Computed values

PBEsol gives CoNi₂Cu (#99) (-3% (001) biaxial strain) a net magnetic moment μ of 0.7 μB/atom.
PET-MAD-S 1.6 (machine-learned potential) predicts that Sn₃CdMgSe₅ (#8) (remark: without LO-TO splitting) has an ω_max(Γ) of 210 cm-1.
optB88-vdW gives Ta₂VRu₃Si₃ (#38) (remark: doubtful: it includes the strain energy of another functional's geometry) a formation energy per atom of -0.5 eV atom⁻¹.
optB88-vdW gives YScIn₂N₄ (#25) (uniaxially strained by -0.8% along [100]) an energy difference ΔE with respect to the unstrained lattice of 0.786 meV per atom and a longitudinal stress in uniaxial tension (+) or compression (−) of -2.454 GPa.
PBEsol predicts that CdMnSeTe (#160) (uniaxially strained by +1% along [0001]) (remark: not the ground state) has an average lateral strain of -0.299 %.
LDA gives ordered Sn₀.₅Ge₀.₅ (#216) a shear modulus (VRH average) of 37.18 GPa, a Young's modulus E in the Hill approximation of 91.26 GPa, a total energy per atom referenced to the wurtzite (B4) structure of -16.33 meV per atom, a Poisson's ratio from the Hill-averaged bulk and shear moduli of 0.227, a Vickers hardness (empirical model) of 5.614 GPa and a speed of sound (longitudinal, polycrystalline) of 4.251 km s⁻¹.
LDA predicts that L12 LuAl₃ has a V/N of 17 Å³/atom.
PBEsol gives α-aluminum a bulk elastic modulus of 83 GPa. Experimentally, it has a bulk modulus of 72.2 GPa (300 K).
LDA predicts that a freestanding sheet of ordered AlSe₀.₅S₀.₅ (under an in-plane biaxial strain of +2%) has a valence band maximum below the vacuum level of 6.1 eV.
PBE gives RuCuAl₂ (#67) (uniaxially strained by +2.4% along [100]) a DOS within ~0.2 eV of E_F of 0.518 states/eV per atom.
PBE gives HfVNi₆ (#187) a formation energy per atom of -0.3 eV atom⁻¹.
SevenNet-0 (machine-learned potential) predicts that α-HGaO₂ (#62) has a bulk elastic modulus of 139 GPa.
r2SCAN+D3(BJ) predicts that B₄N₃P (#187) has a formation energy per atom of -0.4 eV atom⁻¹.
PET-OMat-S (machine-learned potential) gives AgTe (F-43m) a formation energy per atom of 0.0 eV atom⁻¹.
PBE gives magnesium titanate (#12) (+1% (001) biaxial strain) a hole effective mass m_h* harmonically averaged over directions of 2.824 m_e, an energy difference ΔE with respect to the unstrained lattice of 0.935 meV per atom and an average in-plane stress (tensile positive) of 1.586 GPa.
r2SCAN gives high-pressure rhombohedral KO₃Cl a calculated band gap of 5.5 eV. When KO3Cl (P21/m) is measured, the band gap is 8.0 eV (reflection and photoemission yield spectra).
r2SCAN predicts that AuCu₅Sn₆ (#164) (uniaxially strained by -1.5% along [0001]) has a DOS within ~0.4 eV of E_F of 0.307 states/eV per atom, an energy difference ΔE with respect to the unstrained lattice of 2.069 meV per atom and a longitudinal stress in uniaxial tension (+) or compression (−) of -2.192 GPa.
MS2 predicts that ordered Hf₀.₅Ti₀.₅ (#65) has a DOS within ~0.2 eV of E_F of 1.785 states/eV per atom.
WC gives Ga₅AlP₄As₂ (#156) a hole effective mass m_h* harmonically averaged over directions of 0.168 m_e.
Stillinger-Weber (force field) predicts that Zn3HgSeTe3 (R3m) has a shear modulus (VRH average) of 19.53 GPa, a Young's modulus E in the Hill approximation of 52.20 GPa, a stiffness matrix element C11 of 77.81 GPa, a stiffness matrix element C12 of 39.80 GPa, a stiffness matrix element C13 of 39.05 GPa and a stiffness matrix element C33 of 88.80 GPa.
MACE-MPA-0 (machine-learned potential) predicts that RuAl₂ (#123) has a V/N of 17 Å³/atom.
PET-MAD-S 1.6 (machine-learned potential) predicts that RhPd₂ (#12) (uniaxially strained by -1.5% along [100]) has an energy difference ΔE with respect to the unstrained lattice of 2.131 meV per atom and a longitudinal stress in uniaxial tension (+) or compression (−) of -3.133 GPa.
MACE-MPA-0 (machine-learned potential) gives ordered Hf₀.₁₂₅Zr₀.₈₇₅N (#12) (-2.25% biaxial (001) strain at constant perpendicular cell length) an energy difference ΔE with respect to the unstrained lattice of 23.70 meV per atom and an average in-plane stress (tensile positive) of -14.80 GPa.
GW (G0W0@PBE) gives titanium orthosilicate (#65) (in the SnSiO₄ lattice) a calculated band gap of 2.6 eV.